DFT results

Within HSE, Cd3HgSe4 in P-43m, No. 215 is found to have a volume per atom of 29.1 Å³/atom. MgCdSe2 in I-42d was studied in r2SCAN+rVV10, where its volume per atom equals 27.2 Å³/atom. Zr5AlSn3 in P63/mcm was studied in r²SCAN, where its volume per atom equals 21.5 Å³/atom. Measurements on Zr5AlSn3 (P63/mcm) find a volume of 21.16 Å³/atom (diffraction). Zn8Cu16Ge7SiS32 in P-42m, No. 111 was studied in r2SCANh, where its volume per atom equals 18.5 Å³/atom. Within r²SCAN, CuTiHf in P4/nmm, No. 129 is found to have a volume per atom of 16.8 Å³/atom. Within r²SCAN, rubidium superoxide in Immm, No. 71 is found to have a volume per atom of 19.6 Å³/atom. Experiment gives RbO2 (I4/mmm) a volume of 21.23 Å³/atom (diffraction). Within r²SCAN, MoNbO4 in Cmmm, No. 65 is found to have a volume per atom of 11.8 Å³/atom. Mo16SnMg7O32 in I-42m, No. 121 was studied in r2SCAN+U, where its volume per atom equals 12.3 Å³/atom. Al2Ti6O in Fm-3m, No. 225 was studied in r²SCAN, where its volume per atom equals 15.0 Å³/atom. Within r2SCAN+rVV10, Ag2BaTlTe4 in I4mm, No. 107 is found to have a volume per atom of 30.4 Å³/atom. RuMgGe in P4/nmm, No. 129 was studied in r2SCAN+rVV10, where its volume per atom equals 17.1 Å³/atom. Within HSE, K2N3Br in R-3m, No. 166 is found to have a volume per atom of 26.6 Å³/atom.